Formula & Symmetry & System & Method & Remark & Calculated bandgap [eV] & experiment \\
\hline
sphalerite ZnTe & - & uniaxially strained by -1.5% along [110] & r2SCAN meta-GGA & - & 1.81 & unstrained ZnTe (F-43m): band gap 2.26 eV (bulk) \\
wurtzite InP & P63mc & - & r2SCAN+D4 & - & 1.16 & InP (P63mc): band gap 1.42 eV (nanostructure, 300 K, photoluminescence) \\
InCuO & P4322 & at a pressure of 6 GPa & HSE03 & - & 0.00 & - \\
In2PAs & P-4m2 & - & PBE+D3 & doubtful: so small a gap may close between the k-points & 0.03 & - \\
MgCdGe2O6 & R3 & fixed MgCdSn2O6 cell & HSE06@PBE & - & 2.55 & - \\
In4GaP5 & Cm & - & DFT-LDA & - & 0.73 & Ga0.2In0.8P (alloy, F-43m): band gap 1.54 eV (single crystal, 300 K, direct, absorption) \\
WSeTe & P-3m1 & - & GW (G0W0@PBE) & - & 0.96 & - \\
ScIn3O6 & R32 & R32 order with 50% unlike pairs & TPSS & - & 1.92 & - \\
MgCd2ZnO4 & Pm & (100) biaxial strain, ε = +1.6% & HSE06@PBE & - & 2.05 & - \\
1T-PtS2 & P-3m1 & - & GW (G0W0@PBE) & - & 1.21 & band gap 0.95 eV \\
Ba3ZrHf2O9 & Cmmm & fixed Ba3ZrTi2O9 cell & DFT (PBEsol) & - & 3.38 & - \\
SnO2 & P3121 & (10-10) biaxial strain, ε = +1% & PBE0 & doubtful: the k-points may have missed a band edge, or a crossing of bands & 4.16 & unstrained SnO2 (phase not stated): band gap 3.5 eV (before swift heavy ion irradiation) \\
AgCuAu2Sn2 & Cmcm & (001) biaxial strain, ε = -1.2% & DFT (PBE) & - & 0.00 & - \\
Ta2O5 & Cmmm & - & MS2 & - & 2.29 & Ta2O5 (phase not stated): band gap 4.0 eV (n-type) \\
PbBr2 & Cmce & (001) biaxial strain, ε = -1% & HSE06 hybrid DFT & - & 3.45 & unstrained PbBr2 (Pnma): optical gap 3.93 eV (8 K, two-photon excitation spectroscopy) \\
CaZnPI & R3m & - & HSE06@PBE & - & 2.54 & - \\
WNb2 & P-3m1 & -0.5% biaxial strain in the (0001) plane & DFT-LDA & - & 0.00 & - \\
LiGaS2 & Fdd2 & - & DFT (PBEsol) & - & 2.91 & LiGaS2 (orthorhombic Pna21): band gap 4.15 eV (single crystal, optical absorption) \\
Li8SrCaB4O12 & P2/m & - & HSE06@PBE & - & 6.26 & - \\
Pb3Zr2TiO9 & Amm2 & -4.5% biaxial strain parallel to (100), zero out-of-plane strain & r2SCAN0 & doubtful: the step to a band edge, which was taken from another method's bands, may not hold here & 5.00 & - \\
Co9S8 & Fm-3m & +2.25% biaxial strain in the (001) plane & DFT (PBEsol) & - & 0.00 & unstrained Co9S8 (Fm-3m): band gap 0 eV (metallic, no gap) \\
Li2HfWO6 & R3 & uniaxially strained by +3.6% along [0001] & HSE06@PBE & - & 4.77 & - \\
ZnSiCS & P3m1 & fixed CdSiCS cell & GW (G0W0@PBE) & - & 1.49 & - \\
SnSiO4 & Pmn21 & +2.4% biaxial strain in the (001) plane & GLLB-SC & - & 3.51 & - \\